| Formula | Space group | System | measured | Functional | Remark | Result |
|---|---|---|---|---|---|---|
| Pb3SrS4 | #221 | neutral S monovacancy, S-rich | - | r²SCAN+rVV10 | - | formation energy E_f 2.47 eV |
| NbCoLaCaO6 | #7 | (010) slab | - | r2SCAN | - | ionization potential 5.01 eV |
| Pd7B3 | #186 | - | - | r2SCAN | - | E_surf for the lowest-energy termination of the most easily formed face in the B-rich limit 1.54 J m⁻²; work function of the most stable termination of the lowest-energy surface in the B-rich limit 4.49 eV |
| Ti7SiO16 | #7 | - | - | HSE06 | - | calculated E_gap 3.96 eV |
| Sn3Au8Sr3 | #58 | (001) slab | - | r2SCAN | - | vacuum work function 3.76 eV |
| SnAu6Pd12 | #148 | (0001) slab | - | RPBE | - | ΔE_H (RPBE) -0.57 eV; adsorption energy of OH calculated with the RPBE functional 0.96 eV; relative adsorption energy Ead(H) − Ead(OH) at the RPBE level -1.52 eV |
| WNbS4 | #6 | - | - | rev-vdW-DF2 | - | atomic volume 18.5 Å³ per atom |
| Ti2MoIr | Fm-3m | (111) surface | - | LDA | - | specific surface energy 3.17 J m⁻² |
| ZnTe | - | - | volume 28.08 Å³/atom (diffraction) | r²SCAN+rVV10 | - | atomic volume 28.2 Å³ per atom |
| Ga2CoF9 | #12 | - | - | r2SCAN | - | net spin moment 0.00 μB per atom |
| Sc7Mo12TcO48 | P1 | - | - | r2SCAN | the magnetic order is undecided | maximum atomic magnetic moment μ_max 1.14 Bohr magnetons; net magnetization 0.02 T; FM stabilisation energy against the most favourable competing order 0.0 meV per magnetic atom |
| CuSc3Si2 | #62 | (102) slab | - | r²SCAN+rVV10 | - | specific surface energy 1.71 J m⁻² |